Within G0W0 from r2SCAN, ordered Cs0.5Rb0.5SiTe2 in Fmm2 (start: r²SCAN) is found to have a minimum direct band gap Eg (G0W0 on r2SCAN) of 3.29 eV and a minimum direct gap minus fundamental gap from G0W0 on top of r2SCAN of 0.10 eV.
Within G0W0 from r2SCAN, BeB2C2 in P-3m1 is found to have a minimum direct band gap Eg (G0W0 on r2SCAN) of 2.56 eV and a minimum direct gap minus fundamental gap from G0W0 on top of r2SCAN of 0.30 eV.
Within G0W0 from r2SCAN, MgGa2GeP4 in Pmn21 (start: r²SCAN) is found to have a minimum direct band gap Eg (G0W0 on r2SCAN) of 2.37 eV and a minimum direct gap minus fundamental gap from G0W0 on top of r2SCAN of 0.11 eV.
VCuTl2Se4 in C2 (start: r²SCAN) was studied in G0W0 from r2SCAN, where its minimum direct band gap Eg (G0W0 on r2SCAN) equals 1.58 eV and its minimum direct gap minus fundamental gap from G0W0 on top of r2SCAN equals 0.40 eV.
Within G0W0 from r2SCAN, BaBe3O4 in P-62c is found to have a minimum direct band gap Eg (G0W0 on r2SCAN) of 6.85 eV and a minimum direct gap minus fundamental gap from G0W0 on top of r2SCAN of 0.11 eV.
Within G0W0 from r2SCAN, Mg4ZnS5 in P21 (start: r²SCAN) is found to have a minimum direct band gap Eg (G0W0 on r2SCAN) of 5.19 eV and a minimum direct gap minus fundamental gap from G0W0 on top of r2SCAN of 0.00 eV.
Within G0W0 from r2SCAN, Si2O3Cl2 in R-3 (start: r²SCAN) is found to have a minimum direct band gap Eg (G0W0 on r2SCAN) of 9.64 eV and a minimum direct gap minus fundamental gap from G0W0 on top of r2SCAN of 0.12 eV.
Within G0W0 from r2SCAN, ordered In0.25Ga0.25Al0.5P in Pmn21 (start: r²SCAN) is found to have a minimum direct band gap Eg (G0W0 on r2SCAN) of 2.69 eV and a minimum direct gap minus fundamental gap from G0W0 on top of r2SCAN of 0.25 eV.
TiO(SO4)·H2O in P212121 was studied in G0W0 from r2SCAN, where its minimum direct band gap Eg (G0W0 on r2SCAN) equals 4.94 eV and its minimum direct gap minus fundamental gap from G0W0 on top of r2SCAN equals 0.01 eV.
VTaO5 in Pnma (start: r²SCAN) was studied in G0W0 from r2SCAN, where its minimum direct band gap Eg (G0W0 on r2SCAN) equals 4.36 eV and its minimum direct gap minus fundamental gap from G0W0 on top of r2SCAN equals 0.09 eV.
Within G0W0 from r2SCAN, AcSe2 in P21/c (start: r²SCAN) is found to have a minimum direct band gap Eg (G0W0 on r2SCAN) of 2.01 eV and a minimum direct gap minus fundamental gap from G0W0 on top of r2SCAN of 0.64 eV.
LuTe2 in C2/m (start: r²SCAN) was studied in G0W0 from r2SCAN, where its minimum direct band gap Eg (G0W0 on r2SCAN) equals 1.74 eV and its minimum direct gap minus fundamental gap from G0W0 on top of r2SCAN equals 0.68 eV.
Within G0W0 from r2SCAN, ZnSe2O5 in Pbcn (start: r²SCAN) is found to have a minimum direct band gap Eg (G0W0 on r2SCAN) of 5.28 eV and a minimum direct gap minus fundamental gap from G0W0 on top of r2SCAN of 0.00 eV.
ordered Na0.5Li0.5NbTe2 in P-3m1 (start: r²SCAN) was studied in G0W0 from r2SCAN, where its minimum direct band gap Eg (G0W0 on r2SCAN) equals 1.22 eV and its minimum direct gap minus fundamental gap from G0W0 on top of r2SCAN equals 0.40 eV.
SnF3 in C2/c (start: r²SCAN) was studied in G0W0 from r2SCAN, where its minimum direct band gap Eg (G0W0 on r2SCAN) equals 6.87 eV and its minimum direct gap minus fundamental gap from G0W0 on top of r2SCAN equals 0.00 eV.
HgNa2Te in Fm-3m (start: r²SCAN) was studied in G0W0 from r2SCAN, where its minimum direct band gap Eg (G0W0 on r2SCAN) equals 1.70 eV and its minimum direct gap minus fundamental gap from G0W0 on top of r2SCAN equals 0.00 eV.
Ag2Au4Ga3Al3O12 in C2/m (start: r²SCAN) was studied in G0W0 from r2SCAN, where its minimum direct band gap Eg (G0W0 on r2SCAN) equals 2.19 eV and its minimum direct gap minus fundamental gap from G0W0 on top of r2SCAN equals 0.05 eV.
K2MgZnAs2 in Ibam (start: r²SCAN) was studied in G0W0 from r2SCAN, where its minimum direct band gap Eg (G0W0 on r2SCAN) equals 2.01 eV and its minimum direct gap minus fundamental gap from G0W0 on top of r2SCAN equals 0.04 eV.
Experimentally, MgZnO2 (alloy, P63mc) has a band gap of 4.5 eV (film). MgZnO2 in P4/mmm (start: r²SCAN) was studied in G0W0 from r2SCAN, where its minimum direct band gap Eg (G0W0 on r2SCAN) equals 5.49 eV and its minimum direct gap minus fundamental gap from G0W0 on top of r2SCAN equals 1.30 eV.
T2-MgAl2C2 in P-3m1 was studied in G0W0 from r2SCAN, where its minimum direct band gap Eg (G0W0 on r2SCAN) equals 4.08 eV and its minimum direct gap minus fundamental gap from G0W0 on top of r2SCAN equals 1.34 eV.
RbSnBr3 (rubidium tin bromide) in Pnma (start: r²SCAN) was studied in G0W0 from r2SCAN, where its minimum direct band gap Eg (G0W0 on r2SCAN) equals 2.52 eV and its minimum direct gap minus fundamental gap from G0W0 on top of r2SCAN equals 0.00 eV.
V2InLi3O8 in P4332 was studied in G0W0 from r2SCAN, where its minimum direct band gap Eg (G0W0 on r2SCAN) equals 5.27 eV and its minimum direct gap minus fundamental gap from G0W0 on top of r2SCAN equals 0.05 eV.
Mo4ErNa5O16 in I41/a was studied in G0W0 from r2SCAN (remark: 4f levels left out), where its minimum direct band gap Eg (G0W0 on r2SCAN) equals 6.45 eV and its minimum direct gap minus fundamental gap from G0W0 on top of r2SCAN equals 0.00 eV.
ordered GaGe0.5Si0.5Se in R-3m (start: r²SCAN) was studied in G0W0 from r2SCAN, where its minimum direct band gap Eg (G0W0 on r2SCAN) equals 1.41 eV and its minimum direct gap minus fundamental gap from G0W0 on top of r2SCAN equals 0.00 eV.